With DFT-r2SCAN, we obtain for ThPd (Pnma) a CIE L* of 81, an a* (CIELAB colour) of -2, a CIELAB b* of 14 and a C*$_{ab}$ of 14.
Calculations on RbIn$_{2}$NpBr$_{6}$ (R3) with r2SCAN+U yield an occupation n_4p per Rb atom of 6.0, a DOS-weighted average of E − E$_{VBM}$ over occupied Rb 4p states of -10.48 eV, an occupation n_5s per In atom of 1.9, a DOS-weighted average of E − E$_{VBM}$ over occupied In 5s states of -2.52 eV, an occupation n_5p per In atom of 0.8 and an occupation n_6d per Np atom of 1.7.
With r2SCAN + spin-orbit coupling, we obtain for PbLa$_{3}$VO$_{8}$ (Cmcm) a spin splitting ΔE$_{VB}$ of 0.00 meV, a coefficient α of the SOC-induced valence-band spin splitting of 0.00 eV Å, a CB spin splitting of 0.00 meV and a conduction band spin splitting parameter α$_{c}$ of 0.00 eV Å.
With DFT-r2SCAN, we obtain for BaMg5 (F-43m) a formation energy per atom of 0.01 eV atom⁻¹.
With DFT-r2SCAN, we obtain for HfSiAs (P4/nmm) a ρλ along the worst axis of 49.0 ×10⁻¹⁶ Ω m².
Experimentally, LiB3O5 (Pna21) has a formation enthalpy of -1113.7 kcal/mol for Li2B6O10 (polycrystal, 298 K, solution calorimetry). With DFT-r2SCAN, we obtain for LBO (LiB3O5) (Pna21) a formation energy per atom of -2.59 eV atom⁻¹.
With r2SCAN+rVV10, we obtain for C$_{2}$H$_{6}$BaN$_{4}$O$_{5}$ (P2$_{1}$/c) a m*$_{DOS}$ (electrons) of 18 m0, an electron effective density of states (Nc) at room temperature of 2e+21 cm⁻³, an energy of the next conduction band above the lowest one of 0.00 eV, a m$_{h}$* of 26 m0, a m$_{h}$* (∥ layers) of 20 m0 and a m$_{dh}$* of 19 m0.
With DFT-r2SCAN, we obtain for La$_{2}$MnAgN (P4/mmm) a ħω_p of 3.05 eV, a v$_{F}$,rms of 3.15 ×10⁵ m/s, an interconnect figure of merit ρλ of 18.2 ×10⁻¹⁶ Ω m², a plasma frequency along the direction where it is lowest of 2.87 eV, a largest principal plasma frequency of 3.13 eV and an electrical resistivity times electron mean free path (ρ·λ) for transport along the best axis of 16.7 ×10⁻¹⁶ Ω m².
With DFT-HSE06, we obtain for Lu(SH)S (Cmc2$_{1}$) a calculated energy band gap of 3.03 eV.
Calculations on Ba$_{5}$AgIn$_{4}$ (P4/mmm) with DFT-r2SCAN yield a 400–700 nm absorption cross section per volume of a sphere in water in the small-particle limit of 33 μm²/μm³ and a 700–1350 nm absorption cross section per volume of a sphere in water in the small-particle limit of 7.3 μm²/μm³.
Calculations on MgCuAuGa (F-43m) with DFT-r2SCAN yield a modulus of rigidity of 20.0 GPa, a Young's modulus of elasticity of 56.4 GPa, a Poisson ratio of 0.41, a ρ$_{calc}$ of 9.56 g/cc, an inverse volume compressibility of 106 GPa and a universal elastic anisotropy (A$_{U}$) of 12.
Measurements on YInO3 (P63cm) find a band gap of 3.8 eV (powder, diffuse reflectance edge). With DFT-HSE06, we obtain for h-YInO$_{3}$ a calculated E$_{g}$^dir of 3.87 eV and a bandgap calculated with spin–orbit coupling (SOC) of 3.57 eV.
Calculations on C$_{10}$H$_{10}$Cl$_{2}$N$_{2}$ (P$\bar{1}$) with r2SCAN+rVV10 yield a single-crystal elastic constant C45 of 1.8 GPa, a single-crystal elastic constant C46 of -1.5 GPa and a single-crystal elastic constant C56 of -1.2 GPa.
Measurements on C2H5Cd2N5O8S2 (P-1) find a volume of 10.57 Å³/atom (293 K, diffraction). With r2SCAN+rVV10, we obtain for C$_{2}$H$_{5}$Cd$_{2}$N$_{5}$O$_{8}$S$_{2}$ (P$\bar{1}$) a volume of 10.3 Å^3/atom.
Calculations on C26H36N4O6 (P-1) with r2SCAN+rVV10 yield a mean Bader charge on carbon atoms of 0.36 e, a mean Bader charge on hydrogen atoms of 0.10 e, a mean Bader charge on oxygen atoms of -1.25 e and a mean Bader charge on nitrogen atoms of -1.32 e.
With DFT-r2SCAN, we obtain for CaAgTi(PO4)3 (R3c) a mean Bader atomic volume of silver of 12.6 Å^3, a mean Bader atomic volume of calcium of 13.2 Å^3, a mean Bader atomic volume of titanium of 7.1 Å^3, a mean Bader atomic volume of phosphorus of 2.9 Å^3 and a mean Bader atomic volume of oxygen of 16.0 Å^3.
Calculations on Li2V3SbO8 (R-3m) with r2SCAN+U shifted to the HSE06 gap yield a long-wavelength limit of the optical refractive index n$_{∞}$ of 2.04, an electronic part of the relative permittivity (ε$_{el}$) of 4.18, a refractive index n (λ = 589 nm) of 2.15, a birefringence in the long-wavelength limit of 0.085, a Δn at 589 nm of 0.176 and a ν$_{d}$ of 8.3.
With r2SCAN+rVV10, we obtain for KPrSiS$_{4}$ (P2$_{1}$) a single-crystal elastic constant C44 of 11.2 GPa, a single-crystal elastic constant C55 of 15.8 GPa, a single-crystal elastic constant C66 of 15.0 GPa, a single-crystal elastic constant C15 of -11.2 GPa, a single-crystal elastic constant C25 of 0.9 GPa and a single-crystal elastic constant C35 of 0.2 GPa.
Calculations on Mg$_{6}$ZnAl$_{2}$ (P$\bar{6}$2m) with DFT-r2SCAN yield a volume of 19.9 Å^3/atom.
Calculations on Hf$_{2}$ZrSi (Cmcm) with DFT-r2SCAN yield an unscreened free-carrier plasma energy ħω_p of 3.40 eV, a minimum unscreened plasma energy over polarizations of 2.09 eV, a position of the lowest plasmon resonance of 17.45 eV, a localized surface plasmon resonance quality factor −ε$_{1}$/ε$_{2}$ at 633 nm of 0.07, a solar absorptance of an opaque sample of 45 % and a visible transmittance T$_{vis}$ at a film thickness of 10 nm of 25 %.
With DFT-r2SCAN, we obtain for YZn3Ga2 (Immm) an absorptive part of the interband relative permittivity at 0.5 eV of 33, an absorptive part of the interband relative permittivity at 0.75 eV of 36, an absorptive part of the interband relative permittivity at 1 eV of 42, an absorptive part of the interband relative permittivity at 1.25 eV of 37, an absorptive part of the interband relative permittivity at 1.5 eV of 41 and an absorptive part of the interband relative permittivity at 2 eV of 38.
With r2SCAN+rVV10, we obtain for LaY$_{2}$ScAs$_{4}$ (P2/m) an average imaginary part of the interband relative permittivity (800–2500 nm) of 8.4.
Calculations on C$_{15}$H$_{15}$NO$_{4}$S (P$\bar{1}$) with r2SCAN+rVV10 yield a m*$_{DOS}$ (electrons) of 6.8 m0, an electron effective density of states (Nc) at room temperature of 4.5e+20 cm⁻³, an energy of the next conduction band above the lowest one of 0.13 eV, a m$_{h}$* of 33 m0, a m$_{dh}$* of 12 m0 and a N$_{v}$ at room temperature of 1.1e+21 cm⁻³.
Calculations on Na$_{2}$UTiN$_{4}$ (P2/m) with DFT-r2SCAN yield an energy above the convex hull of 11 meV atom⁻¹, an E$_{coh}$ per atom of 5.13 eV atom⁻¹, a ρ$_{calc}$ of 6.24 g/cc and a heat of formation with spin-orbit effects included of -1.232 eV atom⁻¹.
Calculations on K$_{2}$UGeS$_{4}$ (P2/m) with DFT-HSE06 yield a calculated energy band gap of 2.35 eV.
With r2SCAN + spin-orbit coupling, we obtain for Na$_{2}$CeGeTe$_{4}$ (P2/m) a spin splitting ΔE$_{VB}$ of 0.00 meV, a coefficient α of the SOC-induced valence-band spin splitting of 0.00 eV Å, a CB spin splitting of 0.00 meV and a conduction band spin splitting parameter α$_{c}$ of 0.00 eV Å.
With r2SCAN+rVV10, we obtain for RaSiAs2 (I-42d) an energy offset between the first and second valence bands of 0.93 eV.
Calculations on C10H40Mn2N10S6Sn2 (P-1) with r2SCAN+rVV10 shifted to the HSE06 gap yield a long-wavelength limit of the optical refractive index n$_{∞}$ of 1.79, an electronic part of the relative permittivity (ε$_{el}$) of 3.19, a refractive index n (λ = 589 nm) of 1.83, a birefringence in the long-wavelength limit of 0.077, a Δn at 589 nm of 0.093 and a ν$_{d}$ of 24.
With r2SCAN+U+rVV10, we obtain for RbMnBrCl2 (R-3m) an occupation n_3p per Cl atom of 5.7 and a DOS-weighted average of E − E$_{VBM}$ over occupied Cl 3p states of -2.25 eV.
Calculations on Pd$_{5}$In$_{2}$Bi (I4/mmm) with DFT-r2SCAN yield an occupation n_6s per Bi atom of 1.7, a barycentre of the filled part of the Bi 6s band referenced to the Fermi energy of -11.08 eV, an occupation n_6p per Bi atom of 3.0 and a barycentre of the filled part of the Bi 6p band referenced to the Fermi energy of -3.98 eV.
Calculations on WMo2Si6 (C222) with DFT-r2SCAN yield a bandgap calculated with spin–orbit coupling (SOC) of 0.00 eV.
With r2SCAN+rVV10, we obtain for TlSeS (C2) a mean Bader charge on thallium atoms of 0.56 e, a mean Bader charge on selenium atoms of -0.33 e and a mean Bader charge on sulfur atoms of -0.24 e.